{"formula": "Cu3TeS3F", "sg": "R3m", "xc": "HSE", "calculated bandgap [eV]": 1.38}
{"formula": "monoclinic SmLaK2Se4", "sg": "P2/m", "xc": "r2SCAN+rVV10", "remark": "4f levels left out", "calculated bandgap [eV]": 2.35}
{"formula": "monoclinic SnScCuS3", "sg": "P21/m", "xc": "HSE", "calculated bandgap [eV]": 1.58}
{"formula": "Ti3TaW", "sg": "C2/m", "xc": "r²SCAN", "calculated bandgap [eV]": 0.00}
{"formula": "monoclinic RuSc2Na3O6", "sg": "C2/m", "xc": "HSE", "calculated bandgap [eV]": 2.12}
{"formula": "weberite InMgNa2F7", "xc": "HSE", "calculated bandgap [eV]": 7.42}
{"formula": "monoclinic Fe4Ti2HfAs4", "sg": "Pm", "xc": "HSE", "calculated bandgap [eV]": 0.00}
{"formula": "CrIrTe", "sg": "Cmcm", "xc": "HSE", "calculated bandgap [eV]": 0.00}
{"formula": "monoclinic CoCuBaF6", "sg": "C2", "xc": "HSE", "calculated bandgap [eV]": 3.56}
{"formula": "famatinite-type Cu3SbSe4", "xc": "HSE", "calculated bandgap [eV]": 0.00, "experiment": "band gap = 0.31 eV (300 K, reported gaps scatter widely, probably defects, absorption)"}
{"formula": "monoclinic TaBa3O6", "sg": "C2/m", "xc": "HSE", "calculated bandgap [eV]": 0.37}
{"formula": "Mg6Ga5Ge", "sg": "Cmmm", "xc": "r²SCAN", "calculated bandgap [eV]": 0.00}
{"formula": "monoclinic VRb2BrCl6", "sg": "C2", "xc": "HSE", "calculated bandgap [eV]": 2.48}
{"formula": "rhombohedral MgAg2CaCl6", "sg": "R3", "xc": "HSE", "calculated bandgap [eV]": 4.44}
{"formula": "cubic double perovskite TaBiBa2O6", "xc": "GW (G0W0 from r2SCAN)", "calculated bandgap [eV]": 4.10, "experiment": "TaBiBa2O6 (R-3): band gap = 3.2 eV (film, 40 nm, optical absorption)"}
{"formula": "rhombohedral AlBiO3", "xc": "GW (G0W0 from r2SCAN)", "calculated bandgap [eV]": 4.41}
{"formula": "tetragonal Na2K3I3Br2", "sg": "I4/mmm", "xc": "HSE", "calculated bandgap [eV]": 4.46}
{"formula": "monoclinic C8H8Br2", "sg": "P21/c", "xc": "HSE", "calculated bandgap [eV]": 4.57}
{"formula": "monoclinic Sb3TeSe6", "sg": "P21/m", "xc": "HSE", "calculated bandgap [eV]": 0.00}
{"formula": "monoclinic PaCa2Rb3Se6", "sg": "C2/m", "xc": "r2SCAN+rVV10", "calculated bandgap [eV]": 2.06}
{"formula": "tetragonal Ru4LaGe6", "sg": "I-42m", "xc": "r²SCAN", "calculated bandgap [eV]": 0.00}
{"formula": "monoclinic Y6CO5", "sg": "C2/m", "xc": "r²SCAN", "calculated bandgap [eV]": 0.00}
{"formula": "Sc6MnP2", "sg": "P-62m", "xc": "r²SCAN", "calculated bandgap [eV]": 0.00}
{"formula": "trigonal PuScAcO6", "sg": "P-31c", "xc": "HSE", "calculated bandgap [eV]": 2.61}